Formula & Symmetry & Case & Functional & Remark & Result & lab value \\
\hline
C2As2F12N2Te4 & P21/c & at 2 GPa & HISS & - & calculated smallest direct gap 2.078 eV & - \\
C$_{6}$H$_{8}$N$_{2}$O$_{4}$S & P2$_{1}$/m, monoclinic & - & TASK & - & calculated smallest direct gap 4.486 eV & - \\
SrCu$_{2}$GeS$_{4}$ & I$\bar{4}$2m, tetragonal & on the lattice of CaCu2GeS4 & RS-DDH & - & calculated smallest direct gap 2.634 eV; median energy of the optical transitions 6.541 eV & - \\
SrLaAgSe$_{3}$ & C2/m, monoclinic & +1.5% biaxial strain in the (010) plane, other dimensions held & r2SCAN & - & calculated smallest direct gap 1.336 eV & - \\
Mg$_{2}$HgSe$_{2}$Te & Cm, monoclinic & - & r2SCAN & - & calculated smallest direct gap 1.490 eV & - \\
Ga$_{2}$Al$_{3}$BAs$_{6}$ & Cm, monoclinic & +2.4% biaxial strain in the (010) plane & HSE06 & - & calculated smallest direct gap 1.185 eV & - \\
zirconium molybdate (ZrMo$_{2}$O$_{8}$) & C2/m, monoclinic & +0.8% uniaxial strain along [001] & RS-DDH & - & calculated smallest direct gap 4.978 eV & - \\
Sb$_{4}$SSe$_{3}$Te$_{2}$ & R3m, rhombohedral & -2% biaxial strain in the (0001) plane & HSE06+D3 & - & calculated smallest direct gap 0.726 eV; hole mass (harmonic mean over directions) 3.305 m_e; energy relative to the unstrained cell 7.068 meV/atom; mean in-plane stress, positive in tension -2.021 GPa & - \\
Rb$_{2}$CuAuCl$_{2}$Br$_{4}$ & I4/mmm, tetragonal & at 0.5 GPa & HSE06 & - & calculated smallest direct gap 1.135 eV & - \\
In$_{3}$Al$_{2}$BP$_{6}$ & P3m1, trigonal & at 3 GPa & r²SCAN0 & - & calculated smallest direct gap 1.443 eV & - \\
Tl$_{4}$CdHgSe$_{4}$ & P2/m, monoclinic & - & WC & - & calculated smallest direct gap 0.736 eV & - \\
C$_{5}$H$_{10}$N$_{2}$O$_{7}$P$_{2}$ & P$\bar{1}$, triclinic & at 2 GPa & HSE06+D3 & - & calculated smallest direct gap 6.323 eV & - \\
AlB$_{4}$N$_{3}$P$_{2}$ & Fmm2, orthorhombic & - & HSE06 & - & calculated smallest direct gap 1.975 eV & - \\
HfSe3 & P21/m & -1.5% uniaxial strain along [010] & r²SCAN+D3(BJ) & - & calculated smallest direct gap 0.685 eV & - \\
In$_{4}$Al$_{2}$NAs$_{5}$ & P3m1, trigonal & -3% biaxial strain in the (0001) plane & PBE0 & doubtful: the run may have ended in a false, metastable or unconverged electronic or spin state & calculated smallest direct gap 0.581 eV & - \\
C$_{10}$H$_{18}$Br$_{2}$N$_{4}$S$_{2}$Sn & P$\bar{1}$, triclinic & at 0.5 GPa & rVV10 & - & calculated smallest direct gap 3.198 eV & - \\
Sr$_{2}$Mg$_{2}$SiGe & Pmc2$_{1}$, orthorhombic & on the lattice of Ba2Mg2SiGe & HSE06 & - & calculated smallest direct gap 0.426 eV; median energy of the optical transitions 2.377 eV & - \\
CuAgSb$_{2}$Se$_{4}$ & Pmn2$_{1}$, orthorhombic & on the lattice of CuAgSb2S4 & PBEsol & - & calculated smallest direct gap 0.543 eV & - \\
Al$_{6}$AsP$_{5}$ & Cm, monoclinic & +1% uniaxial strain along [001] & HSE06@PBE & - & calculated smallest direct gap 2.466 eV & - \\
CsInBiH & P3m1 & -1% biaxial strain in the (0001) plane & HSE06 & doubtful & calculated smallest direct gap 0.562 eV & - \\
Li$_{8}$SnPbO$_{8}$ & Amm2, orthorhombic & on the lattice of Li8SnGeO8 & GW (G₀W₀@r²SCAN) & - & calculated smallest direct gap 4.262 eV & - \\
silicon phosphide (SiP) & C2/m, monoclinic & - & GW (G₀W₀@HSE06) & - & calculated smallest direct gap 1.924 eV & SiP (Cmc21): band gap 1.71 eV \\
C$_{10}$H$_{4}$Br$_{2}$N$_{4}$S$_{4}$ & P2$_{1}$/c, monoclinic & at 2 GPa & HSE06+D3(BJ) & - & calculated smallest direct gap 1.901 eV & - \\
ZnTl3AsSe4 & P1 & -1% biaxial strain in the (001) plane & PBEsol & doubtful: the gap is so narrow that the bands may be crossed or inverted & calculated smallest direct gap 0.122 eV & - \\
cesium hydride (CsH) & Pm$\bar{3}$m, cubic & +2% biaxial strain in the (111) plane & GW (G₀W₀@PBE) & - & calculated smallest direct gap 4.413 eV & CsH (Fm-3m): band gap 4.4 eV (at zero pressure) \\
LiIrSi$_{2}$O$_{6}$ & R3, rhombohedral & - & AM05 & - & calculated smallest direct gap 2.750 eV & - \\
InSH & Pm & - & DD-PBE0 & - & calculated smallest direct gap 3.021 eV & - \\
C$_{6}$H$_{14}$N$_{4}$O$_{4}$Te$_{2}$ & P$\bar{1}$, triclinic & at 2 GPa & DD-RSH-CAM & - & calculated smallest direct gap 3.694 eV & - \\
C$_{6}$H$_{3}$Cl$_{3}$ & C2/c, monoclinic & -2.4% biaxial strain in the (001) plane, other dimensions held & rVV10 & - & calculated smallest direct gap 3.405 eV & - \\
Li$_{2}$CdSiTe$_{4}$ & I$\bar{4}$2m, tetragonal & - & HSE06 & - & calculated smallest direct gap 2.117 eV & - \\
Mg2Pb2P3As & C2 & - & r2SCAN & - & calculated smallest direct gap 0.588 eV & - \\
LiCa$_{2}$AgCl$_{6}$ & R3, rhombohedral & at 0.5 GPa & HSE06 & - & calculated smallest direct gap 5.322 eV; median energy of the optical transitions 10.84 eV & - \\